First-principles data

LDA predicts that ReMoS2Se2 (Cm) (uniaxial [010] strain of -2.4%) (remark: doubtful: the cells may differ in a second way, such as a distortion that only some of them made, so their differences needn't come from the stated change) has a DOS near EF (about ±0.4 eV) of 0.399 states/eV per atom.
PBE gives WAl4 (Cm) (+1% uniaxial strain along [001]) (remark: doubtful) a DOS near EF (about ±0.4 eV) of 0.279 states/eV per atom.
r2SCAN predicts that NiCoZnO4 (Imma) has a DOS near EF (about ±0.4 eV) of 0.284 states/eV per atom, a near-EF spin polarization of 83.04 % and a maximum site-projected spin moment of 1.025 μ_B.
PBE predicts that Ti3HfSi8 (C222) (biaxially strained by -1% in the (001) plane) has a DOS near EF (about ±0.4 eV) of 0.321 states/eV per atom.
r2SCAN gives CaLaAuSi3 (Amm2) (-1.5% biaxial strain in the (001) plane) (remark: doubtful) a DOS near EF (about ±0.4 eV) of 0.370 states/eV per atom and an elastic strain energy of 4.842 meV/atom.
PBE predicts that NiAs-type chromium(II) telluride (P63/mmc) (spin-restricted) has a DOS near EF (about ±0.4 eV) of 1.035 states/eV per atom.
r2SCAN predicts that Mn3SnN (R-3m) (at 16 GPa) has a DOS near EF (about ±0.4 eV) of 0.408 states/eV per atom and a maximum site-projected spin moment of 2.756 μ_B. In experiments on Mn3SnN (Pm-3m) at ambient pressure, the ordered moment is 2.5 μB (powder, for Mn, 250 K, neutron diffraction).
PBEsol predicts that Pt7TaSi8 (Pm) has a DOS near EF (about ±0.4 eV) of 0.304 states/eV per atom.
PBEsol predicts that AlInSb2 (Cm) (uniaxial [010] strain of +2%) has a DOS near EF (about ±0.4 eV) of 0.528 states/eV per atom, an elastic strain energy of 1.246 meV/atom and an applied uniaxial stress (σ > 0 for tension) of 0.518 GPa.
GFN1-xTB (tight binding) predicts that Mo3ReS8 (Pmm2) has a DOS near EF (about ±0.4 eV) of 0.239 states/eV per atom.
PBEsol gives Ti3CN2 (C2/m) (C2/m order) a DOS near EF (about ±0.4 eV) of 0.336 states/eV per atom and an energy per atom referenced to the C2/c atomic arrangement of 1.644 meV/atom.
PBE gives Ru6ZrSrSi4 (P6/mmm) (at 2 GPa) a DOS near EF (about ±0.4 eV) of 0.829 states/eV per atom.
PBEsol gives NbTa4TiC6 (P3m1) (+2.4% strain along [0001], no Poisson relaxation) a DOS near EF (about ±0.4 eV) of 0.323 states/eV per atom, an elastic strain energy of 10.64 meV/atom and an applied uniaxial stress (σ > 0 for tension) of 12.88 GPa.
PBEsol gives Ni5Pt2IrSi8 (Pm) a DOS near EF (about ±0.4 eV) of 0.263 states/eV per atom.
LDA predicts that NbWMo2S8 (Cm) (remark: doubtful: the average over energy may be far from the value at the Fermi level itself, and can even change the other way) has a DOS near EF (about ±0.4 eV) of 0.235 states/eV per atom.
PBE+D3(BJ) predicts that SnCdCa2H8 (P4mm) has a DOS near EF (about ±0.4 eV) of 0.064 states/eV per atom.
BLYP predicts that HgS (P3121) (remark: doubtful) has a DOS near EF (about ±0.4 eV) of 0.294 states/eV per atom.
PBEsol gives Nb3SnPb2O9 (P-3m1) (biaxially strained by +1.6% in the (0001) plane) a DOS near EF (about ±0.4 eV) of 0.342 states/eV per atom, an elastic strain energy of 1.853 meV/atom and a direction-averaged in-plane stress σip (positive for tension) of 1.960 GPa.
rSCAN gives Al6Ti3Hf3C10 (P3m1) (at 10 GPa) a DOS near EF (about ±0.4 eV) of 0.102 states/eV per atom.
rev-vdW-DF2 gives Ge3Bi2Te6 (R3m) (+1% biaxial strain in (0001), no Poisson relaxation) a DOS near EF (about ±0.4 eV) of 0.240 states/eV per atom.
GFN1-xTB (tight binding) predicts that TaW2MoS8 (Pmm2) has a DOS near EF (about ±0.4 eV) of 0.279 states/eV per atom, a Hill shear modulus of 30.62 GPa and a Young's modulus E in the Hill approximation of 78.62 GPa.
PBEsol gives Ni9Fe2Mn (P4/mmm) (biaxially strained by +0.8% in the (001) plane) a DOS near EF (about ±0.4 eV) of 0.806 states/eV per atom, a near-EF spin polarization of -36.10 %, a maximum site-projected spin moment of 3.145 μ_B, an elastic strain energy of 0.950 meV/atom and a direction-averaged in-plane stress σip (positive for tension) of 2.102 GPa.
PBEsol gives Zr8C3N5 (Cm) a DOS near EF (about ±0.4 eV) of 0.271 states/eV per atom.
PBEsol gives Sn2CoFe (P6/mmm) (biaxially strained by +3.6% in the (0001) plane) a DOS near EF (about ±0.4 eV) of 0.890 states/eV per atom, a near-EF spin polarization of -11.98 % and a maximum site-projected spin moment of 2.158 μ_B.
revPBE predicts that TaSc (Pmmn) has a DOS near EF (about ±0.4 eV) of 0.979 states/eV per atom.
PBEsol predicts that Fe3Zr2Ge (P63/mmc) (spin-restricted) (remark: doubtful) has a DOS near EF (about ±0.4 eV) of 1.491 states/eV per atom.
r2SCAN predicts that TiNb3O8 (Cmmm) (uniaxial [010] strain of -3%) has a DOS near EF (about ±0.4 eV) of 0.429 states/eV per atom, an elastic strain energy of 16.07 meV/atom and an applied uniaxial stress (σ > 0 for tension) of -14.30 GPa.
LDA gives Pt2SSe3 (Pm) a DOS near EF (about ±0.4 eV) of 0.240 states/eV per atom.
LDA predicts that Ti8CN3 (C222) (+3.6% biaxial strain in the (001) plane, other dimensions held) has a DOS near EF (about ±0.4 eV) of 0.533 states/eV per atom, an elastic strain energy of 39.60 meV/atom and a direction-averaged in-plane stress σip (positive for tension) of 13.32 GPa.
LDA gives fct PtCo (in the ferromagnetic phase) a DOS near EF (about ±0.4 eV) of 1.272 states/eV per atom, a near-EF spin polarization of -56.27 % and a maximum site-projected spin moment of 1.835 μ_B. Experimentally, PtCo (P4/mmm) has an ordered moment of 1.7 μB (for Co, on a powder).
r²SCAN+rVV10 gives WNb3STe7 (Pm) a DOS near EF (about ±0.4 eV) of 0.531 states/eV per atom.
PBEsol predicts that Ta4Ti4CN7 (Amm2) has a DOS near EF (about ±0.4 eV) of 0.404 states/eV per atom.